DFT results

antiperovskite Ca3OSn, substitutional bismuth on the tin site, 1 out of 8; HSE06 hybrid DFT; computed widest band gap in the vicinity of the Fermi level 0.225 eV; net spin magnetisation per cell 1.002 μB; largest on-site spin moment 0.014 μB
GaMgS4Y [Imma], neutral magnesium on the gallium site, simulation box of 28 atoms; HSE06 hybrid DFT; computed widest band gap in the vicinity of the Fermi level 1.601 eV; computed HOMO-LUMO gap 0.000 eV
thortveitite-type Ge2O7Sc2 [C2/m]; r²SCAN0; computed widest band gap in the vicinity of the Fermi level 7.473 eV; computed HOMO-LUMO gap 7.473 eV
Al6PAs5 [P-4m2], neutral Al vacancy (site 2 of 3), 48-atom cell; HSE06 hybrid DFT (remark: doubtful: the cell, or its vacuum, may be too small for this result); computed widest band gap in the vicinity of the Fermi level 1.473 eV; computed HOMO-LUMO gap 0.000 eV
GeInS4Y [P2_1], substitutional chlorine on the sulfur site (site 1 of 4), 1 out of 16; LAK; computed widest band gap in the vicinity of the Fermi level 0.999 eV; computed HOMO-LUMO gap 0.999 eV
beta-MgMoO4, substitutional gallium on the magnesium site (site 2 of 2), 12.5% Ga substitution; HSE06 hybrid DFT; computed widest band gap in the vicinity of the Fermi level 3.418 eV; computed HOMO-LUMO gap 1.400 eV; net spin magnetisation per cell 1 μB; vs lab value: undoped MgMoO4 (C2/m): band gap 4.97 eV (single crystal, optical absorption edge)
As2NiRb2 [Cmcm], neutral rubidium vacancy (16-fold site), simulation box of 30 atoms; HSE06 hybrid DFT (remark: doubtful); computed widest band gap in the vicinity of the Fermi level 1.371 eV
orthorhombic LaGaO3 [Pnma], Se substituting for Ga, 1 in 8; PBE0; computed widest band gap in the vicinity of the Fermi level 2.596 eV; computed HOMO-LUMO gap 2.596 eV; net spin magnetisation per cell 1 μB; largest on-site spin moment 0.345 μB; vs lab value: undoped LaGaO3 (orthorhombic perovskite, Pnma): band gap 4.4 eV
Al2Ga3InN6 [P2], neutral indium on the gallium site (site 1 of 2), simulation box of 24 atoms; DD-PBE0; computed widest band gap in the vicinity of the Fermi level 2.993 eV; computed HOMO-LUMO gap 2.993 eV
In3GaAl2As6 [Cm]; DFT-LDA; computed widest band gap in the vicinity of the Fermi level 0.280 eV; computed HOMO-LUMO gap 0.280 eV
As2FeLiO7 [C2]; mBEEF; computed widest band gap in the vicinity of the Fermi level 1.692 eV; computed HOMO-LUMO gap 1.692 eV
Ga3NP2 [I-4m2], neutral native gallium interstitial, simulation box of 30 atoms; HSE06 hybrid DFT (remark: doubtful); computed widest band gap in the vicinity of the Fermi level 0.529 eV
Mg3Nb2O8 [C2/m]; GGA-PBEsol; computed widest band gap in the vicinity of the Fermi level 4.368 eV; computed HOMO-LUMO gap 4.368 eV
Ge7S2Te5 [Cm]; HSE06 hybrid DFT; computed widest band gap in the vicinity of the Fermi level 0.820 eV; computed HOMO-LUMO gap 0.820 eV
Cr2MnSe4 [Fd-3m], neutral oxygen in an interstitial position, simulation box of 28 atoms; r²SCAN0; computed widest band gap in the vicinity of the Fermi level 1.786 eV; computed HOMO-LUMO gap 1.786 eV; net spin magnetisation per cell 44 μB; largest on-site spin moment 4.505 μB
Ag2HgS4Sn [Pmn2_1], substitutional chlorine on the sulfur site (site 2 of 3), 1 out of 16; HSE06 hybrid DFT; computed widest band gap in the vicinity of the Fermi level 0.952 eV; computed HOMO-LUMO gap 0.000 eV; vs lab value: undoped Ag2HgS4Sn (wurtzite-stannite, Pmn21): band gap 1.32 eV
OSb2Sr2Zn2 [P6_3/mmc], neutral strontium on the zinc site, simulation box of 42 atoms; HSE06 hybrid DFT; computed widest band gap in the vicinity of the Fermi level 1.056 eV; computed HOMO-LUMO gap 1.056 eV
GaO2PS2 [P1], substitutional antimony on the sulfur site (site 1 of 2), 1 out of 12; r²SCAN0; computed widest band gap in the vicinity of the Fermi level 2.859 eV; computed HOMO-LUMO gap 2.859 eV; net spin magnetisation per cell 1 μB; largest on-site spin moment 0.568 μB
CaF6NaY [P3], neutral hydrogen in an interstitial position, simulation box of 27 atoms; WC; computed widest band gap in the vicinity of the Fermi level 3.454 eV; computed HOMO-LUMO gap 3.454 eV
zinc-blende GaP [F-43m], Na substituting for Ga, 25% Na; HSE06 hybrid DFT; computed widest band gap in the vicinity of the Fermi level 1.425 eV; computed HOMO-LUMO gap 1.425 eV; vs lab value: undoped GaP (zincblende, F-43m): band gap 2.25 eV (300 K)
Br2Zn [P4_2/nmc], substitutional bismuth on the zinc site, 1 out of 8; M06-SX; computed widest band gap in the vicinity of the Fermi level 2.094 eV; computed HOMO-LUMO gap 1.582 eV; net spin magnetisation per cell 1 μB; largest on-site spin moment 0.476 μB
AgS2 [Cc], neutral sulfur vacancy (site 4 of 4), simulation box of 36 atoms; vdW-DF2; computed widest band gap in the vicinity of the Fermi level 1.206 eV; computed HOMO-LUMO gap 1.206 eV
Al6C3N2 [R-3m]; HISS; computed widest band gap in the vicinity of the Fermi level 0.809 eV; computed HOMO-LUMO gap 0.809 eV
SrTa4O11 [P6322], Ag substituting for Ta (site 1 of 2), 1 in 8; HSE06 hybrid DFT; computed widest band gap in the vicinity of the Fermi level 2.738 eV; computed HOMO-LUMO gap 2.058 eV